{"formula": "bütschliite K2Ca(CO3)2", "experiment": "bulk modulus 48.8 GPa (single crystal, 298 K, single-crystal synchrotron XRD in helium to 6 GPa)", "xc": "r2SCANh", "compression modulus [GPa]": 53}
{"formula": "δ-TiH2", "sg": "No. 225", "experiment": "volume 7.25 Å³/atom (diffraction)", "xc": "AM05", "atomic volume [Å3/atom]": 7.0}
{"formula": "tephroite (Mn2SiO4)", "experiment": "ordered moment 2.56 μB (tephroite, single crystal, for Mn, 20 K, M1 site, antiferromagnetic component, in applied magnetic field, polarized neutron diffraction)", "xc": "r2SCAN+D4", "local spin moment on Mn [μB]": 4.20}
{"formula": "MgO", "sg": "Fm-3m", "experiment": "formation enthalpy -601.7 kJ/mol (298 K, coarse-crystalline)", "xc": "revTPSS", "heat of formation [eV atom⁻¹]": -2.79}
{"formula": "tetragonal HfAg", "sg": "No. 129", "xc": "DFT (PBE)", "heat of formation [eV atom⁻¹]": -0.12}
{"formula": "monoclinic KInSe2", "sg": "No. 15", "case": "geometry optimized at the r²SCAN+rVV10 level", "experiment": "KInSe2 (C2/c): optical gap 2.71 eV (at an unstated temperature, from a Tauc plot of absorption, on a film)", "xc": "mTASK", "theoretical E_gap [eV]": 3.48}
{"formula": "kosmochlor (NaCrSi2O6)", "experiment": "bulk modulus 127.5 GPa (single crystal, single-crystal X-ray P-V data to 9.28 GPa)", "xc": "vdW-DF-cx", "compression modulus [GPa]": 122}
{"formula": "cubic HfRh", "sg": "No. 221", "experiment": "volume 16.80 Å³/atom (diffraction)", "xc": "MACE-MPA-0 (a learned potential that was trained on PBE), at its own relaxed structure and not DFT's", "atomic volume [Å3/atom]": 17.5}
{"formula": "cubic EuB6", "sg": "No. 221", "experiment": "C11 415 GPa (single crystal, 200 K, ultrasonic), C12 42 GPa (single crystal, 200 K, ultrasonic)", "xc": "PBE+D3", "G_iso [GPa]": 110, "Young's modulus of a randomly oriented polycrystal [GPa]": 269, "aggregate Poisson's ratio": 0.219, "C11 [GPa]": 456, "C12 [GPa]": 10.9, "C13 [GPa]": 10.9}
{"formula": "spinel ZnCr2S4", "sg": "Fd-3m", "xc": "HSE06+D3", "remark": "D3 may have made this false", "heat of formation [eV atom⁻¹]": -1.19}
{"formula": "C14 ScOs2", "xc": "revPBE", "local spin moment on Os [μB]": 0.00}
{"formula": "hexagonal Y5Sn3", "sg": "No. 193", "experiment": "a = 8.902, c = 6.536 Å (hexagonal, hP16)", "xc": "revPBE", "a [Å]": 9.030, "lattice constant c [Å]": 6.631}
{"formula": "monoclinic Mo2S3", "sg": "No. 11", "xc": "PBE+U", "remark": "in its own antiferromagnetic order", "net magnetic moment μ [μB per atom]": 0.00}
{"formula": "cubic TmIn3", "sg": "No. 221", "experiment": "volume 23.72 Å³/atom (diffraction)", "xc": "r2SCAN+D4", "atomic volume [Å3/atom]": 23.7}
{"formula": "orthorhombic SbSeI", "sg": "No. 62", "case": "geometry optimized at the r²SCAN+rVV10 level", "xc": "evGW0", "theoretical direct band gap [eV]": 2.32}
{"formula": "CaF2", "sg": "Fm-3m", "experiment": "shear modulus 42 GPa (cubic, polycrystal, 293 K), Young's modulus 110 GPa (295.5 K, Hill average of single-crystal constants), Poisson's ratio 0.28 (fluorite), C11 164.4 GPa (single crystal, 293 K, ultrasonic), C12 43.98 GPa (single crystal, 298 K)", "xc": "optB86b-vdW", "G_iso [GPa]": 41.4, "Young's modulus of a randomly oriented polycrystal [GPa]": 107, "aggregate Poisson's ratio": 0.290, "C11 [GPa]": 164, "C12 [GPa]": 44.9, "C13 [GPa]": 44.9}